First-principles data

Within DFT-PBEsol, O4V2Zn (No. 160) is found to have a DOS near EF (about ±0.4 eV) of 0.522 states/eV per atom, a spin polarization near the Fermi level of 84.02 % and a largest local spin magnetic moment μ_spin of 1.593 μ_B. When O4V2Zn (Fd-3m) is measured, the ordered moment is 0.65 μB (for V, in the slightly tetragonal phase below 51 K, at 1.8 K, by neutron diffraction, on a powder).
Au4In3Sn3 (No. 156) was studied in HSEsol, where its DOS near EF (about ±0.4 eV) equals 0.308 states/eV per atom.
A neutral Pd-site vacancy (site 5 of 5) in Pd14SnTi (No. 123) (32-site supercell) was studied in hybrid DFT (HSE06), where its DOS near EF (about ±0.4 eV) equals 0.579 states/eV per atom.
Within SCAN, Nb5Ru (P4/mmm) is found to have a DOS near EF (about ±0.4 eV) of 0.796 states/eV per atom.
Within DFT-PBEsol, Ge5NSi2Sn4 (No. 38) (long dopant–dopant distance) is found to have a DOS near EF (about ±0.4 eV) of 0.209 states/eV per atom.
Within BEEF-vdW, BaPtSrZn (No. 160) is found to have a DOS near EF (about ±0.4 eV) of 0.742 states/eV per atom.
Within DFT-PBEsol, CoGe3Ni2PdZr2 (No. 38) is found to have a DOS near EF (about ±0.4 eV) of 0.671 states/eV per atom.
A neutral Ir-on-Nb antisite in Ir2NbRh (No. 123) (32-site supercell) was studied in mBEEF, where its DOS near EF (about ±0.4 eV) equals 0.620 states/eV per atom.
Within DFT (LDA), a W dopant on a Mn site in manganese aluminium boride MAB phase (No. 65) (1 of 10 replaced) is found to have a DOS near EF (about ±0.4 eV) of 0.651 states/eV per atom, a spin polarization near the Fermi level of 12.48 %, a net magnetic moment of the simulation cell (spin only) of 2.706 μ_B and a largest local spin magnetic moment μ_spin of 0.450 μ_B.
Within DFT (r2SCAN), Hf6La7Y (No. 38) is found to have a DOS near EF (about ±0.4 eV) of 1.245 states/eV per atom and an enthalpy of mixing ΔH_mix from the I4/mmm end members Y4Hf3 and La4Hf3 of -1.162 meV/atom.
Within hybrid DFT (HSE06), a B dopant on a C site (site 1 of 5) in C5Ta4V5W (No. 156) (5% B doping) is found to have a DOS near EF (about ±0.4 eV) of 0.298 states/eV per atom.
Within hybrid DFT (HSE06), a neutral B interstitial defect in Cu3Zr (No. 12) (36-site supercell) is found to have a DOS near EF (about ±0.4 eV) of 0.593 states/eV per atom.
A neutral Ga-on-Ir antisite in ZrIrGa2 (Cmcm) (32-atom cell) was studied in DFT (LDA), where its DOS near EF (about ±0.4 eV) equals 0.326 states/eV per atom.
Within DFT-PBEsol, a La dopant on a U site in Cu2Si2U (No. 139) (1 of 5 replaced) is found to have a DOS near EF (about ±0.4 eV) of 1.143 states/eV per atom, a spin polarization near the Fermi level of 68.75 %, a net magnetic moment of the simulation cell (spin only) of 9.312 μ_B and a largest local spin magnetic moment μ_spin of 1.947 μ_B.
Within hybrid DFT (HSE06), a neutral H interstitial defect in AsRhZr (No. 157) (27-site supercell) is found to have a DOS near EF (about ±0.4 eV) of 0.294 states/eV per atom.
Within WC, a neutral Ti-on-Pd antisite (14-fold site) in Pd4Ti3 (No. 148) (28-site supercell) is found to have a DOS near EF (about ±0.4 eV) of 1.172 states/eV per atom.
A Sn dopant on an As site in AsCa2NZn (No. 123) (1 of 6 replaced) was studied in DFT (r2SCAN), where its DOS near EF (about ±0.4 eV) equals 0.121 states/eV per atom.
Within AM05, MgYPd2 (P4/mmm) is found to have a DOS near EF (about ±0.4 eV) of 0.425 states/eV per atom.
A neutral Ca-site vacancy in CaNiSb2 (No. 129) (32-site supercell) was studied in hybrid DFT (HSE06), where its DOS near EF (about ±0.4 eV) equals 0.424 states/eV per atom.
A neutral N interstitial in Ta3MoS6Se2 (Imm2) (24-atom cell) was studied in SOGGA, where its DOS near EF (about ±0.4 eV) equals 0.363 states/eV per atom.
Within DFT-PBEsol, NbTa2W3 (No. 12) is found to have a DOS near EF (about ±0.4 eV) of 0.699 states/eV per atom.
Within rVV10, a neutral S vacancy (site 2 of 2) in TiMo3S2Se6 (P3m1) (48-atom cell) is found to have a DOS near EF (about ±0.4 eV) of 0.225 states/eV per atom.
Within hybrid DFT (HSE06), a Sr dopant on a La site in Ga2LaRh3 (No. 191) (1 of 6 replaced) is found to have a DOS near EF (about ±0.4 eV) of 0.383 states/eV per atom.
Within HISS, Hf4NiGe4 (C2/m) is found to have a DOS near EF (about ±0.4 eV) of 0.335 states/eV per atom.
Within hybrid DFT (HSE06), Sn3SrTi (No. 194) is found to have a DOS near EF (about ±0.4 eV) of 0.507 states/eV per atom.
Within DFT-PBEsol, a neutral Mo-on-Al antisite (next to 4 Al, 2 Mo and 6 Ti) in Al3MoTi4 (No. 8) (32-site supercell) is found to have a DOS near EF (about ±0.4 eV) of 0.871 states/eV per atom.
Within HISS, a neutral O interstitial defect in AuBa2Ca (No. 160) (28-site supercell) is found to have a DOS near EF (about ±0.4 eV) of 0.871 states/eV per atom.
Within DFT-PBEsol, Ag5CuLa2Sr (No. 38) is found to have a DOS near EF (about ±0.4 eV) of 0.642 states/eV per atom and an enthalpy of mixing ΔH_mix from the P6/mmm end members SrLa2Cu6 and SrLa2Ag6 of 9.683 meV/atom.
A Sc dopant on a Zr site (site 2 of 4) in N7V3Zr4 (No. 160) (25% Sc doping) was studied in HISS, where its DOS near EF (about ±0.4 eV) equals 0.298 states/eV per atom.
An In dopant on a Mn site in CsCl-type MnPd (1 of 16 replaced) was studied in DFT (r2SCAN), where its DOS near EF (about ±0.4 eV) equals 0.477 states/eV per atom, its spin polarization near the Fermi level equals -4.38 %, its net magnetic moment of the simulation cell (spin only) equals 4.429 μ_B and its largest local spin magnetic moment μ_spin equals 4.124 μ_B.
Within TASK, LiNaNiO2 (No. 156) is found to have a DOS near EF (about ±0.4 eV) of 0.250 states/eV per atom, a spin polarization near the Fermi level of -99.99 % and a largest local spin magnetic moment μ_spin of 1.557 μ_B.
GeNiPd (No. 157) was studied in hybrid DFT (HSE06), where its DOS near EF (about ±0.4 eV) equals 0.204 states/eV per atom.